Simulation summary

Compound; Space group; System; Method; Result; measured
ThTiO4; I4_1/a; -; DD-RSH-CAM with spin-orbit coupling; theoretical VBM–CBM gap 6.74 eV; -
Ni2UO6; P312; -; DFT (r2SCAN); "largest local moment 1.39 Bohr magnetons; magnetic polarization J 0.24 T; min(E_non-FM) − EFM 19 meV per magnetic atom"; -
K4Fe3F12; R-3m; -; r²SCAN+U; theoretical smallest direct band-gap energy Eg,dir 3.46 eV; -
SrCaCu2P2; P6_3/mmc; -; hybrid DFT (HSE06); theoretical VBM–CBM gap 0.00 eV; -
PbF2; Pnma; -; DFT (r2SCAN); ΔHf -2.48 eV atom⁻¹; PbF2 (phase not stated): formation enthalpy -158.5 kcal/mol (single crystal, 298 K)
W2CoNiSi2; Ama2; -; DFT (r2SCAN); "mass density 12.45 g/cm3; energy of cohesion 6.16 eV atom⁻¹; electronic DOS g(EF) 0.46 per eV per atom"; -
ZrBr; P3m1; -; r²SCAN+rVV10; average volume per atom 24.9 Å³ per atom; ZrBr (R-3m): volume 24.86 Å³/atom (diffraction)
PbMg(CO3)2; R-3; -; DD-RSH-CAM with spin-orbit coupling; theoretical minimum direct energy gap less the fundamental gap with the dielectric-dependent range-separated hybrid DD-RSH-CAM 0.13 eV; -
scheelite-type KTcO4; -; -; DFT (r2SCAN); "mass density 3.31 g/cm3; energy relative to competing phases -157 meV atom⁻¹; energy of cohesion 4.93 eV atom⁻¹"; -
FeTa3S6; P6_322; -; DFT-PBE; ΔHf -1.01 eV atom⁻¹; -
Sr4MnO5; P21/m; -; DFT (r2SCAN); theoretical VBM–CBM gap 1.27 eV; -
Cu5F14; P-1; transition: Curie; PBE force theorem, Monte Carlo; force-theorem Curie point 281 K; -
RbBrO3; R3m; -; r²SCAN+rVV10; average volume per atom 17.2 Å³ per atom; -
LiScZn2Ge2; P-3m1; -; DFT (r2SCAN); net magnetization 0.00 μB per atom; -
Tl2O3; C2/m; -; HSE06 with spin-orbit coupling; "ΔEg (smallest vertical gap minus band gap, HSE06 with SOC) 0.42 eV; SOC-induced band gap narrowing (HSE06) 0.00 eV"; -
Cu2Se3S; P2_1; -; DFT (r2SCAN); average volume per atom 18.4 Å³ per atom; -